Computed values

[DFT (r2SCAN)] CsSbS2 in #14: formation energy = -0.88 eV/atom
[vdW-DF3-opt2] monoclinic GaTe in C2/m (remark: without LO-TO splitting): highest zone-center phonon frequency = 270 cm-1; vs expt.: highest zone-centre phonon 284 cm⁻¹ (Raman scattering)
[DFT-PBEsol] full-Heusler Ni2MnSn: formation energy = -0.14 eV/atom; vs expt.: formation enthalpy -118.8 kJ/mol, or -0.3078 eV/atom (298 K, direct reaction calorimetry)
[vdW-DF3-opt2] tetragonal CsPb2Br5: volume = 33.2 Å³/atom
[B3LYP] NaBa2Cu3S5 in #12: calculated least direct gap = 2.45 eV
[B3LYP] CaTe2O5 in #14: formation energy = -1.70 eV/atom
[vdW-DF2] Mo3Sb7 in Im-3m: lattice constant a = 10.018 Å; vs expt.: a = 9.569 Å (cubic Ir3Ge7-type, 300 K, powder X-ray diffraction)
[revPBE+D3] spinel ZnCo2O4: formation energy = -1.12 eV/atom
[B3LYP] Cs2SnI6 in Fm-3m (remark: the highest polar mode's): TO phonon at Γ = 147 cm⁻¹
[hybrid DFT (HSE06)] Fe4O5 in #63: lattice constant a = 2.865 Å, lattice constant b = 9.880 Å, lattice constant c = 12.580 Å; vs expt.: a = 2.891, b = 9.802, c = 12.58 Å (orthorhombic, N=3 member, X-ray diffraction, on the paper's own axes)
[HSEsol] H4B2O4 in P21/c: volume = 9.5 Å³/atom; vs expt.: volume 8.98 Å³/atom (273 K, diffraction)
[rVV10] B20 CrSi: formation energy = -0.18 eV/atom; vs expt.: formation enthalpy -53.3 kJ/mol (298 K, Knudsen effusion mass spectrometry)
[HSE06+D3] cubic CsPbCl3 in #221: calculated band gap = 2.65 eV
[DFT-PBE] alpha-MoSi2: bulk modulus = 206 GPa; vs expt.: bulk modulus 188.7 GPa (tetragonal, 298 K, about 95% dense, 5.966 g/cc)
[DFT (r2SCAN)] rock-salt CaSe in Fm-3m: electronic permittivity = 5.08; vs expt.: electronic permittivity 5.1 (rock-salt)
[DFT-PBEsol] hcp Gd in P63/mmc: lattice constant a = 3.539 Å, lattice constant c = 5.651 Å; vs expt.: a = 3.634, c = 5.781 Å (α, hP2, 298 K)
[HSE06+D3] BaYb2CuO5 in Pnma: formation energy = -2.80 eV/atom
[revTPSS] Fe2B2O5 in #2: volume = 10.0 Å³/atom
[optB86b-vdW] Ce3Ga3Ge2O10S3 in #190: lattice constant a = 10.119 Å, lattice constant c = 7.378 Å
[r²SCAN0] Ruddlesden–Popper Sr3Ti2O7, on the r2SCAN structure: calculated band gap = 4.49 eV; vs expt.: band gap 3.44 eV (powder, 295 K, diffuse reflectance)
[DFT-PBE] monoclinic WO2 in #14: formation energy = -1.91 eV/atom; vs expt.: formation enthalpy -1.97 eV/atom (298 K)
[RPBE] SnP2S6 in #146: lattice constant a = 6.261 Å, lattice constant c = 24.957 Å; vs expt.: a = 5.999, c = 19.424 Å (layered rhombohedral R3, hexagonal setting)
[revTPSS] KY(TeO3)2 in #62: volume = 17.8 Å³/atom; vs expt.: volume 17.39 Å³/atom (298 K, diffraction)
[PET-OMat (a learned potential that was trained on PBE), at its own relaxed structure and not DFT's] CePt in Cmcm: formation energy = -1.08 eV/atom; vs expt.: formation enthalpy -207.6 kJ/mol (298 K, high temperature calorimetry)
[DFT-PBEsol] β-Bi2Mo2O9 (remark: without LO-TO splitting): highest zone-center phonon frequency = 903 cm-1
[hybrid DFT (HSE06)] CdP4 in #14: formation energy = -0.13 eV/atom
[HSEsol] C40 VSi2 in #181: spin moment of V = 0.37 μB
[PBE+D3] Re2P in #62: isotropic shear modulus = 200 GPa, isotropic Young's modulus = 496 GPa, isotropic Poisson's ratio = 0.242, elastic constant C11 = 674 GPa, elastic constant C12 = 215 GPa, elastic constant C13 = 203 GPa
[rVV10] cubic Laves phase GdAl2: formation energy = -0.53 eV/atom
[HSEsol] L12 ThRh3: volume = 16.6 Å³/atom; vs expt.: volume 17.82 Å³/atom (diffraction)
[DFT-PBE] monoclinic Cu2GeS3: volume = 18.9 Å³/atom
[MS2] MnP-type NiSi in Pnma: bulk modulus = 181 GPa; vs expt.: bulk modulus 165 GPa (powder, 300 K, synchrotron X-ray diffraction in a diamond anvil cell)